Q: What does LDA give for AgBaCl6 (No. 166)?
A: The average volume per atom is 23.8 A^3/atom.

Task: estimate the PBEsol+D3(BJ) result for CdZn7S7Se (P3m1).
Answer: average volume per atom 19.6 A^3/atom

Task: estimate the LDA result for Mn2HfAs2 (No. 139) (ε_biax = +1% in the (110) plane).
Answer: average volume per atom 14.4 A^3/atom

Task: estimate the r2SCAN result for Ga2GeN (No. 194) (at 3 gigapascals).
Answer: average volume per atom 13.5 A^3/atom

Task: estimate the HISS result for AlIrNbLi (No. 216).
Answer: average volume per atom 14.2 A^3/atom

Task: estimate the SCAN result for rock-salt AgF (Fm-3m).
Answer: average volume per atom 14.8 A^3/atom
Measurements on it find a volume of 14.89 Å³/atom (diffraction).

Q: What does r2SCAN give for HfO2 (No. 61)?
A: The average volume per atom is 12.9 A^3/atom.
As measured, it has a volume of 11.04 Å³/atom (diffraction).

Task: estimate the r2SCAN result for Ni2PtCoRu2 (No. 99) (remark: doubtful).
Answer: average volume per atom 12.5 A^3/atom

Task: estimate the MACE-MPA-0 (machine-learned potential) result for ordered BaIn2.5Al1.5 (No. 115).
Answer: average volume per atom 28.1 A^3/atom

Task: estimate the mBEEF result for Al3RhNi2 (No. 156).
Answer: average volume per atom 13.0 A^3/atom

Task: estimate the MS0 result for SnMg5S4Te2 (No. 156).
Answer: average volume per atom 27.9 A^3/atom

Q: What does SevenNet-l3i5 (machine-learned potential) give for Ag3LaZr2 (P4/mmm)?
A: The average volume per atom is 22.9 A^3/atom.

Task: estimate the PBEsol result for chalcopyrite ZnGeP2 (No. 122).
Answer: average volume per atom 19.8 A^3/atom
Measurements on ZnGeP2 (I-42d) find a volume of 20.05 Å³/atom (diffraction).

Task: estimate the MACE-MPA-0 (machine-learned potential) result for Cr4FeIr4 (Imm2).
Answer: average volume per atom 13.1 A^3/atom

Q: What does PET-OMAD-S (machine-learned potential) give for rock-salt TiC (Fm-3m) (+1% uniaxial strain along [110])?
A: The average volume per atom is 9.9 A^3/atom.
When unstrained TiC (Fm-3m) is measured, the volume is 10.13 Å³/atom (diffraction).

Task: estimate the r²SCAN+D3(BJ) result for SnMgO3 (No. 99).
Answer: average volume per atom 13.5 A^3/atom

Q: What does PBEsol give for ordered Cu2Zn0.5Cd0.5AlTe4 (No. 38) (ε_biax = -1% in the (001) plane)?
A: The average volume per atom is 27.0 A^3/atom.

Task: estimate the GFN1-xTB (tight binding) result for ZrSe3 (Cmcm).
Answer: average volume per atom 22.1 A^3/atom
When ZrSe3 (P21/m) is measured, the volume is 23.89 Å³/atom (diffraction).

Q: What does r2SCAN give for ScMn2Al4 (I4/mmm)?
A: The average volume per atom is 15.5 A^3/atom.

Q: What does PET-OMat-S (machine-learned potential) give for CoRuAcO6 (No. 149)?
A: The average volume per atom is 13.4 A^3/atom.

Q: What does r2SCAN give for TlGaRu4Sc2 (No. 123)?
A: The average volume per atom is 15.9 A^3/atom.

Q: What does MACE-MPA-0 (machine-learned potential) give for Zr4C2AsSe (No. 187)?
A: The average volume per atom is 16.6 A^3/atom.

Task: estimate the PBEsol result for HgEu (No. 166).
Answer: average volume per atom 31.3 A^3/atom
When HgEu (Pm-3m) is measured, the volume is 29.21 Å³/atom (diffraction).

Q: What does PET-MAD-S 1.6 (machine-learned potential) give for NiZr3O (No. 63) (ε_biax = -2% in the (001) plane)?
A: The average volume per atom is 15.8 A^3/atom.

Task: estimate the r2SCAN result for CdCu2GeSe3Te (No. 8).
Answer: average volume per atom 24.5 A^3/atom

Task: estimate the r2SCAN result for PtLiRbF6 (No. 162).
Answer: average volume per atom 15.0 A^3/atom

Q: What does PET-MAD-S 1.6+D3(BJ) (machine-learned potential) give for ordered In0.875Ga0.125Sb (No. 115) (under uniaxial strain of -1.6% in the [110] direction)?
A: The average volume per atom is 33.5 A^3/atom.

Q: What does r2SCAN give for ordered Mg0.25Cd0.25Zn0.5O (No. 160) (under uniaxial strain of -2% in the [0001] direction)?
A: The average volume per atom is 12.8 A^3/atom.

Task: estimate the PBEsol result for SnRh7 (No. 225).
Answer: average volume per atom 14.2 A^3/atom

Task: estimate the HSE06 result for Mo3W4 (No. 166) (ε_biax = +1.2% in the (0001) plane).
Answer: average volume per atom 15.9 A^3/atom

Task: estimate the rVV10 result for O1-NiO2 (P-3m1) (remark: doubtful: it relaxed to a cell whose proportions differ from the given one's by over 8%).
Answer: average volume per atom 10.0 A^3/atom

Task: estimate the HSE06 result for AgCa2LiCl6 (No. 146).
Answer: average volume per atom 25.0 A^3/atom